First-principles data

Calculations on MgZnTe₂ (P3m1) with PBEsol yield a calculated smallest direct gap of 1.257 eV. Calculations on BaSrReSnO6 (P3m1) (on the lattice of BaSrMnSnO6) with PBE yield a mean distance to the nearest neighbour of 2.178 Å and a mean distance from the Re site to its 6 nearest neighbours of 2.050 Å. With GFN1-xTB (tight binding), we obtain for γ-cuprous iodide a volume of 29.7 Å³ per atom. Measurements on it find a volume of 29.08 Å³/atom (diffraction). With LDA, we obtain for NbReS₂Se₂ (P-6m2) (biaxially strained by +1.5% in the (0001) plane) a density of states within about 0.2 eV of the Fermi level of 0.690 states/eV per atom. With HSE06@PBE, we obtain for InBN₂ (P-62m) a calculated band gap of 2.28 eV. With PET-MAD-S 1.6 (machine-learned potential), we obtain for C₇Si₅ (C2) a volume of 9.7 Å³ per atom. With PET-MAD-S 1.6 (machine-learned potential), we obtain for Si₂GeO₆ (C222) (biaxially strained by -2% in the (010) plane) an energy relative to the unstrained cell of 6.313 meV/atom and a mean in-plane stress, positive in tension of -3.555 GPa. With MACE-MPA-0 (machine-learned potential), we obtain for HfTa2NbN4 (P-6m2) (P-6m2 order with 20% unlike pairs) a shear modulus (Hill average) of 167.6 GPa, a Young's modulus (Hill average) of 430.4 GPa, a highest zone-centre vibration of the computed cell of 627.5 cm⁻¹ and an energy relative to the P3m1 order with 20% unlike pairs of -1.409 meV/atom. With rSCAN, we obtain for inverse perovskite Ba₃PbO (remark: doubtful) a shear modulus (Hill average) of 26.01 GPa, a Young's modulus (Hill average) of 63.61 GPa, an elastic constant C11 of 72.46 GPa, an elastic constant C12 of 21.15 GPa, an elastic constant C44 of 26.24 GPa and a Poisson's ratio (Hill average) of 0.223. Calculations on NaCuZnO2 (I4mm) (at 7.5 GPa) with SevenNet-l3i5 (machine-learned potential) yield a volume of 11.7 Å³ per atom. Calculations on CsInBrF₂ (Imm2) with PET-MAD-S 1.6 (machine-learned potential) yield a formation energy of -2.31 eV per atom. Calculations on SnGe (P63mc) (+2.4% biaxial strain in the (11-20) plane) with LDA yield a volume of 29.2 Å³ per atom.